DFT results

formula & space group & system & method & remark & result & experimental value \\
\hline
AlWTi$_{2}$ & Fm$\bar{3}$m & Zr-on-Ti substitution (Zr$_{\mathrm{Ti}}$), sublattice concentration 1/16 & r2SCAN & - & mean density of states in a window of roughly ±0.4 eV centred on E$_{F}$ 0.617 states/eV per atom & - \\
AuAgK$_{2}$Te$_{2}$ (11$\bar{2}$0) & P$\bar{6}$m2 & thickness t = 7.0 Å & HSE06 & - & VBM depth below vacuum 4.97 eV & - \\
Ir$_{4}$Cr & I4/m & - & HISS & - & calculated band gap 0.00 eV & - \\
HfSnSe$_{3}$ & P2$_{1}$/m & - & r²SCAN+rVV10 & - & volume per atom 26.8 Å³ per atom & - \\
Sn$_{2}$AuSb (11$\bar{2}$0) & R$\bar{3}$m & thickness t = 6.3 Å & HISS & doubtful: it includes the strain energy of another functional's geometry & specific surface energy 0.53 J/m2 & - \\
In$_{2}$CaAs$_{2}$O$_{7}$ & R32 & Ir-on-As substitution (Ir$_{\mathrm{As}}$), sublattice concentration 1/6 & HSE06 & - & calculated width of the largest electronic gap close to E$_{F}$ 2.991 eV; calculated E$_{LUMO}$ − E$_{HOMO}$ 2.991 eV & - \\
HgSnS$_{2}$ & P3m1 & Bi-on-S substitution (Bi$_{\mathrm{S}}$) (site 1 of 2), sublattice concentration 1/18 & r2SCAN & doubtful & substitutional energy 2.15 eV & - \\
Mo$_{2}$ZrSe$_{4}$Te$_{2}$ & - & neutral missing Te atom (v$_{\mathrm{Te}}$) (next to 1 Mo and 2 Zr) in a sheet, 27-atom supercell & PBEsol & doubtful & work function 4.91 eV & - \\
Al$_{3}$PdCa$_{3}$Ge$_{2}$ & P$\bar{6}$2m & - & SG4 & - & mean density of states in a window of roughly ±0.4 eV centred on E$_{F}$ 0.396 states/eV per atom & - \\
MnLiAs & P4/nmm & - & PBEsol & - & mean density of states in a window of roughly ±0.4 eV centred on E$_{F}$ 0.236 states/eV per atom; largest atomic spin magnetic moment 3.434 Bohr magnetons & ordered moment = 3.72 μB (tetragonal, antiferromagnetic, for Mn, 1.6 K, neutron powder diffraction) \\
ordered FeGe$_{0.5}$Si$_{0.5}$ & P4/mmm & Al-on-Si substitution (Al$_{\mathrm{Si}}$), sublattice concentration 1/8 & r2SCAN & doubtful: the average over energy may be far from the value at the Fermi level itself, and can even change the other way & mean density of states in a window of roughly ±0.4 eV centred on E$_{F}$ 0.219 states/eV per atom & - \\
PtPd$_{3}$Ge$_{2}$ & C2/c & - & SevenNet-0 (machine-learned potential) & without LO-TO splitting & ω$_{max}$(Γ) 236 cm⁻¹ & - \\
MoNbSi (10$\bar{1}$0) & P$\bar{6}$2m & thickness t = 6.0 Å & HSE06 & - & work function 4.38 eV & - \\
Zn$_{3}$BeS$_{4}$ & P$\bar{4}$3m & - & PBEsol & - & m$_{h}$* (harmonic average over directions) 0.453 m_0; VRH shear modulus G 40.47 GPa; Young's modulus (Voigt–Reuss–Hill average) 104.5 GPa; C11 118.0 GPa; C12 65.82 GPa; C44 54.34 GPa & - \\
CeNiSb2 & P4/nmm & (101) surface, 11.8 Å film & HSE06 & - & work function 4.53 eV & - \\
GaMn$_{2}$W (110) & Fm$\bar{3}$m & thickness t = 6.2 Å & r2SCAN & doubtful & specific surface energy 1.89 J/m2 & - \\
In$_{3}$Ti$_{3}$Sc (10$\bar{1}$1) & P6$_{3}$/m & thickness t = 7.8 Å & HSE06 & - & mean density of states in a window of roughly ±0.2 eV centred on E$_{F}$ 0.693 states/eV per atom & - \\
BiSnPt$_{2}$ (11$\bar{2}$0) & P$\bar{6}$m2 & thickness t = 6.4 Å & HSE06 & doubtful: it includes the strain energy of another functional's geometry & specific surface energy 0.89 J/m2 & - \\
VTa$_{5}$CN$_{5}$ & P3m1 & neutral C-on-N antisite (C$_{\mathrm{N}}$) (site 1 of 5), 48-atom supercell & r2SCAN & - & average outward displacement of the defect's nearest neighbors -0.006 angstrom; largest displacement of a host atom 0.016 angstrom & - \\
GaZn$_{4}$Ti$_{5}$ & P4/mmm & - & PBEsol & - & mean density of states in a window of roughly ±0.4 eV centred on E$_{F}$ 0.937 states/eV per atom & - \\
GaIn$_{2}$Mg$_{5}$ (100) & I4/mmm & thickness t = 11.1 Å & r2SCAN & - & work function 3.85 eV & - \\
MnYGe & Pnma & neutral missing Mn atom (v$_{\mathrm{Mn}}$), 24 atoms per supercell, pure elements as reference & PBEsol & - & formation energy E$_{f}$ 0.72 eV & - \\
Pb$_{7}$S$_{6}$Se & R$\bar{3}$ & - & HSE06 & - & calculated width of the largest electronic gap close to E$_{F}$ 0.862 eV; calculated E$_{LUMO}$ − E$_{HOMO}$ 0.862 eV & - \\
BaSbAs (11$\bar{2}$0) & P3m1 & thickness t = 9.6 Å & PET-OMAD-S (machine-learned potential) & doubtful & specific surface energy 0.31 J/m2 & - \\